Simulation summary

Q: What does r2SCAN meta-GGA give for LaAg₂Si₂ (space group I4/mmm, No. 139)?
A: The unit-cell edge length a is 4.310 Å, the unit cell dimension c is 10.63 Å, the mass per unit volume is 6.906 g/cm³ and the average nearest-neighbor distance ⟨d_NN⟩ is 2.637 Å.
Measurements on it find a = 4.295, c = 10.64 Å (diffraction).

Task: estimate the HSE06 hybrid DFT result for Pb5SSe4 (space group C2/m) (+2% biaxial strain in the (001) plane).
Answer: unit-cell edge length a 14.66 Å, b 4.419 Å, unit cell dimension c 10.48 Å, mass per unit volume 7.782 g/cm³, average nearest-neighbor distance ⟨d_NN⟩ 3.051 Å and shortest bond length from S to its first coordination sphere 3.010 Å

Task: estimate the DFT (PBEsol) result for Fe₂Pt₃Ni₂ (space group C2/m, No. 12).
Answer: unit-cell edge length a 8.729 Å, b 2.678 Å, unit cell dimension c 7.729 Å, mass per unit volume 15.03 g/cm³, average nearest-neighbor distance ⟨d_NN⟩ 2.567 Å and conventional-cell β 94.99 deg

Task: estimate the DFT (PBEsol) result for RbAuSe (space group Cmcm) (+1% biaxial strain in the (001) plane).
Answer: unit-cell edge length a 6.830 Å, b 8.444 Å, unit cell dimension c 6.729 Å, mass per unit volume 6.185 g/cm³, average nearest-neighbor distance ⟨d_NN⟩ 2.771 Å and shortest bond length from Rb to its first coordination sphere 3.465 Å
In the lab, RbAuSe (Cmcm) shows a = 6.782, b = 8.332, c = 6.744 Å (diffraction, on the paper's own axes).

Q: What does r2SCAN meta-GGA give for PdSnTeSe₃ (space group P2₁, No. 4) (-1% axial strain in the [010] direction)?
A: The unit-cell edge length a is 6.593 Å, the b is 6.094 Å, the unit cell dimension c is 7.948 Å, the mass per unit volume is 6.132 g/cm³, the average nearest-neighbor distance ⟨d_NN⟩ is 2.544 Å and the shortest bond length from Pd to its first coordination sphere is 2.443 Å.

Task: estimate the r2SCAN meta-GGA result for Nb₃Ir₃Ge₂Si (space group P6̄2m, No. 189).
Answer: unit-cell edge length a 6.467 Å, unit cell dimension c 3.811 Å, mass per unit volume 12.38 g/cm³ and average nearest-neighbor distance ⟨d_NN⟩ 2.539 Å

Task: estimate the r2SCAN meta-GGA result for Ga₅N₂PAs₂ (space group R3m, No. 160).
Answer: unit-cell edge length a 3.663 Å, unit cell dimension c 45.13 Å, mass per unit volume 5.295 g/cm³ and average nearest-neighbor distance ⟨d_NN⟩ 2.155 Å

Task: estimate the HSE06 hybrid DFT result for Pb₂LiCuS₂F₂ (space group P4̄m2, No. 115).
Answer: unit-cell edge length a 3.973 Å, unit cell dimension c 8.800 Å, mass per unit volume 7.017 g/cm³, average nearest-neighbor distance ⟨d_NN⟩ 2.470 Å, shortest bond length from F to its first coordination sphere 2.521 Å and first-shell F bond distance (max.) 2.809 Å

Q: What does r2SCAN meta-GGA give for MgV2O5 (space group Cmcm) (at 6 GPa)?
A: The unit-cell edge length a is 3.644 Å, the b is 9.779 Å, the unit cell dimension c is 10.78 Å, the mass per unit volume is 3.565 g/cm³, the average nearest-neighbor distance ⟨d_NN⟩ is 1.788 Å and the shortest bond length from Mg to its first coordination sphere is 1.983 Å.
When MgV2O5 (Cmcm) is measured, a = 3.692 Å (X-ray diffraction, on the paper's own axes).

Q: What does r2SCAN+D3(BJ) give for Hf2PtS6 (space group P-3m1)?
A: The unit-cell edge length a is 3.590 Å, the unit cell dimension c is 16.95 Å, the mass per unit volume is 6.535 g/cm³ and the average nearest-neighbor distance ⟨d_NN⟩ is 2.484 Å.

Q: What does HSE06+D3 give for Xe (space group P63/mmc)?
A: The unit-cell edge length a is 4.674 Å, the unit cell dimension c is 7.634 Å, the mass per unit volume is 3.019 g/cm³, the average nearest-neighbor distance ⟨d_NN⟩ is 4.674 Å, the shortest bond length from Xe to its first coordination sphere is 4.674 Å and the first-shell Xe bond distance (max.) is 4.675 Å.
Experimentally, Xe (P63/mmc) has a = 4.34 Å (film, 26 K). Experimentally, Xe (solid, Fm-3m) has a density of 3.78 g/cm³ (solid, cryogenic).

Task: estimate the HSE06+D3 result for C₂HgN₂ (space group I4̄2d, No. 122).
Answer: unit-cell edge length a 9.640 Å, unit cell dimension c 8.994 Å, mass per unit volume 4.015 g/cm³, average nearest-neighbor distance ⟨d_NN⟩ 1.332 Å, shortest bond length from N to its first coordination sphere 1.155 Å and first-shell N bond distance (max.) 1.155 Å
Measurements on it find a = 9.71, c = 8.94 Å (F1_1 type) and a density of 4 g/cm³.

Task: estimate the HSE06 hybrid DFT result for Mg₂CdSn₃O₆ (space group Cm, No. 8).
Answer: unit-cell edge length a 14.41 Å, b 5.424 Å, unit cell dimension c 5.461 Å, mass per unit volume 4.867 g/cm³, average nearest-neighbor distance ⟨d_NN⟩ 2.061 Å and conventional-cell β 101.4 deg

Q: What does r2SCAN meta-GGA give for CdPbHg₆Se₈ (space group Pm, No. 6)?
A: The unit-cell edge length a is 7.250 Å, the b is 8.837 Å, the unit cell dimension c is 7.673 Å, the mass per unit volume is 7.279 g/cm³, the average nearest-neighbor distance ⟨d_NN⟩ is 2.691 Å and the conventional-cell β is 90.43 deg.

Q: What does HSE06 hybrid DFT give for ordered Pb₂CdTe₀.₅S₀.₅Se₂ (space group C2, No. 5) ((100)-plane biaxial strain: -0.8%)?
A: The unit-cell edge length a is 7.517 Å, the b is 12.69 Å, the unit cell dimension c is 7.394 Å, the mass per unit volume is 7.685 g/cm³, the average nearest-neighbor distance ⟨d_NN⟩ is 2.878 Å and the shortest bond length from Se to its first coordination sphere is 2.753 Å.

Task: estimate the HSE06+D3 result for CCl₃F₃Ge (space group C2/m, No. 12) (+3% axial strain in the [100] direction).
Answer: unit-cell edge length a 12.51 Å, b 9.338 Å, unit cell dimension c 6.394 Å, mass per unit volume 2.208 g/cm³, average nearest-neighbor distance ⟨d_NN⟩ 1.713 Å and shortest bond length from F to its first coordination sphere 1.341 Å

Q: What does r2SCAN meta-GGA give for Cr5Rh (space group P4/mmm) (remark: doubtful)?
A: The unit-cell edge length a is 2.968 Å, the unit cell dimension c is 9.011 Å, the mass per unit volume is 7.593 g/cm³ and the average nearest-neighbor distance ⟨d_NN⟩ is 2.561 Å.

Task: estimate the r2SCAN meta-GGA result for Zr₃Pt₂Si₄ (space group C2/m, No. 12) ((010)-plane biaxial strain: +1.5%).
Answer: unit-cell edge length a 10.09 Å, b 3.984 Å, unit cell dimension c 8.080 Å, mass per unit volume 8.432 g/cm³, average nearest-neighbor distance ⟨d_NN⟩ 2.516 Å and shortest bond length from Pt to its first coordination sphere 2.350 Å

Q: What does DFT (PBEsol) give for Ti₂Ni₂Au (space group P4/mbm, No. 127)?
A: The unit-cell edge length a is 6.749 Å, the unit cell dimension c is 3.005 Å, the mass per unit volume is 9.948 g/cm³ and the average nearest-neighbor distance ⟨d_NN⟩ is 2.480 Å.

Q: What does r2SCAN meta-GGA give for ordered SrHf₀.₅Ti₀.₅Se₃ (space group P4mm, No. 99) (under 1 GPa pressure)?
A: The unit-cell edge length a is 5.080 Å, the unit cell dimension c is 10.22 Å, the mass per unit volume is 5.509 g/cm³, the average nearest-neighbor distance ⟨d_NN⟩ is 2.666 Å, the shortest bond length from Hf to its first coordination sphere is 2.489 Å and the first-shell Hf bond distance (max.) is 2.738 Å.

Task: estimate the r2SCAN meta-GGA result for C15 ScNi₂ (under 5 GPa pressure).
Answer: unit-cell edge length a 6.786 Å, mass per unit volume 6.902 g/cm³, average nearest-neighbor distance ⟨d_NN⟩ 2.537 Å, shortest bond length from Ni to its first coordination sphere 2.399 Å, first-shell Ni bond distance (max.) 2.399 Å and volumetric strain -2.996 %
In the lab, ScNi2 (C15 Cu2Mg type, Fd-3m) at ambient pressure shows a = 6.926 Å.

Q: What does r2SCAN meta-GGA give for In₇PAs₄Sb₂ (space group R3m, No. 160) ((101̄0)-plane biaxial strain: +3%)?
A: The unit-cell edge length a is 4.353 Å, the unit cell dimension c is 77.66 Å, the mass per unit volume is 5.255 g/cm³, the average nearest-neighbor distance ⟨d_NN⟩ is 2.690 Å, the shortest bond length from In to its first coordination sphere is 2.612 Å and the first-shell In bond distance (max.) is 2.905 Å.

Q: What does r2SCAN meta-GGA give for Ni₂Pd₄Cu₃Sn₃ (space group P3m1, No. 156) (under 4 GPa pressure)?
A: The unit-cell edge length a is 4.334 Å, the unit cell dimension c is 10.64 Å, the mass per unit volume is 10.46 g/cm³, the average nearest-neighbor distance ⟨d_NN⟩ is 2.566 Å, the shortest bond length from Pd to its first coordination sphere is 2.561 Å and the first-shell Pd bond distance (max.) is 3.235 Å.

Q: What does r2SCAN meta-GGA give for HfZrPt₂AlBi (space group I4̄, No. 82) (+2% axial strain in the [001] direction)?
A: The unit-cell edge length a is 6.307 Å, the unit cell dimension c is 12.91 Å, the mass per unit volume is 11.58 g/cm³, the average nearest-neighbor distance ⟨d_NN⟩ is 2.675 Å, the shortest bond length from Bi to its first coordination sphere is 2.820 Å and the first-shell Bi bond distance (max.) is 3.296 Å.

Q: What does DFT (PBEsol) give for TaCrNi₆ (space group Pmm2, No. 25)?
A: The unit-cell edge length a is 4.105 Å, the b is 4.999 Å, the unit cell dimension c is 4.386 Å, the mass per unit volume is 10.80 g/cm³ and the average nearest-neighbor distance ⟨d_NN⟩ is 2.438 Å.

Q: What does DFT (PBEsol) give for CsInI₃ (space group R3̄, No. 148) ((0001)-plane biaxial strain: -1.5%)?
A: The unit-cell edge length a is 8.394 Å, the unit cell dimension c is 21.15 Å, the mass per unit volume is 4.852 g/cm³, the average nearest-neighbor distance ⟨d_NN⟩ is 3.195 Å, the shortest bond length from Cs to its first coordination sphere is 4.017 Å and the first-shell Cs bond distance (max.) is 4.377 Å.

Q: What does r2SCAN meta-GGA give for Sc₂CoAs (space group Amm2, No. 38)?
A: The unit-cell edge length a is 3.885 Å, the b is 3.595 Å, the unit cell dimension c is 9.921 Å, the mass per unit volume is 5.364 g/cm³, the average nearest-neighbor distance ⟨d_NN⟩ is 2.594 Å and the shortest bond length from As to its first coordination sphere is 2.486 Å.

Q: What does r2SCAN meta-GGA give for Rh₈Ge (space group I4/mmm, No. 139) ((110)-plane biaxial strain: +1.5%)?
A: The unit-cell edge length a is 8.041 Å, the unit cell dimension c is 3.875 Å, the mass per unit volume is 11.88 g/cm³, the average nearest-neighbor distance ⟨d_NN⟩ is 2.654 Å, the shortest bond length from Ge to its first coordination sphere is 2.656 Å and the first-shell Ge bond distance (max.) is 2.777 Å.

Q: What does HSE06+D3 give for C₆H₁₈Si₂Te (space group C2/c, No. 15)?
A: The unit-cell edge length a is 9.461 Å, the b is 11.04 Å, the unit cell dimension c is 11.60 Å, the mass per unit volume is 1.548 g/cm³, the average nearest-neighbor distance ⟨d_NN⟩ is 1.202 Å and the conventional-cell β is 104.0 deg.

Task: estimate the HSE06+D3 result for C10H8N2 (space group P21/c) (at 4.5 GPa).
Answer: unit-cell edge length a 3.513 Å, b 8.942 Å, unit cell dimension c 10.67 Å, mass per unit volume 1.547 g/cm³, average nearest-neighbor distance ⟨d_NN⟩ 1.158 Å and shortest bond length from N to its first coordination sphere 1.167 Å
Experimentally, C10H8N2 (P21/c) has a = 3.975, b = 9.263, c = 11.591 Å (100 K, diffraction, on the paper's own axes).

Q: What does r2SCAN meta-GGA give for CoRuCuAl₂ (space group P4mm, No. 99)?
A: The unit-cell edge length a is 2.900 Å, the unit cell dimension c is 14.60 Å, the mass per unit volume is 7.505 g/cm³, the average nearest-neighbor distance ⟨d_NN⟩ is 2.497 Å, the shortest bond length from Cu to its first coordination sphere is 2.502 Å and the first-shell Cu bond distance (max.) is 3.146 Å.

Q: What does DFT (PBEsol) give for Mn₇Pd₉ (space group I4/mmm, No. 139) ((110)-plane biaxial strain: +2.4%) (remark: not the ground state)?
A: The unit-cell edge length a is 8.154 Å, the unit cell dimension c is 7.108 Å, the mass per unit volume is 9.443 g/cm³, the average nearest-neighbor distance ⟨d_NN⟩ is 2.637 Å, the shortest bond length from Pd to its first coordination sphere is 2.620 Å and the first-shell Pd bond distance (max.) is 3.325 Å.